Computed values

According to PET-OMAD-S (machine-learned potential), monoclinic Sr2Ir (C2/m, no. 12) has a Debye temperature Θ_D from the average sound velocity of 160.7 K.

At the GGA-PBEsol level, monoclinic YRuH6 (C2/m, no. 12) shows a formation energy per atom of -0.24 eV per atom.

At the TPSSh level, tetragonal NaMoIn2F6 (I4/mmm, no. 139) shows a largest atomic spin magnetic moment of 2.534 μ_B.

According to r²SCAN, Ta2WCo5Ni4 (Pmm2) has a N(E) within ~0.4 eV of E_F of 0.570 states/eV per atom.

According to r²SCAN, monoclinic ZrScAg8 (C2/m, no. 12) has a N(E) within ~0.2 eV of E_F of 0.476 states/eV per atom.

At the GGA-PBEsol level, triclinic Ge3AsO4F3 (P1, no. 1) shows a formation energy per atom of -1.58 eV per atom.

In experiments on HfO2 (monoclinic, P21/c), the smallest direct gap is 5.61 eV (powder, 300 K, diffuse reflectance). According to HSE06@PBE, tetragonal HfO2 (P4_2/nmc, no. 137) has a theoretical direct band gap of 6.630 eV.

At the GGA-PBEsol level, Gd4PtHg2Ga (Pmmm) (-1.5% uniaxial strain along [010]) (remark: without LO-TO splitting) shows a highest-frequency Γ mode without LO–TO splitting of 149 cm-1.